- Ni2SiO4 spinel, in the ferromagnetic phase: PBE average volume per atom 9.6 Å3/atom [measured: Ni2SiO4 (Fd-3m): volume = 9.30 Å³/atom (293 K, diffraction)]
- tetragonal W6CoPt in P4/mmm, tetragonal: PBEsol average volume per atom 14.9 Å3/atom
- trigonal SnGe5 in P3m1, trigonal: GFN1-xTB (tight binding) average volume per atom 25.6 Å3/atom
- orthorhombic GaAl2Sb3 in Imm2, orthorhombic, -2% strain applied along the [010] axis: PBE average volume per atom 29.9 Å3/atom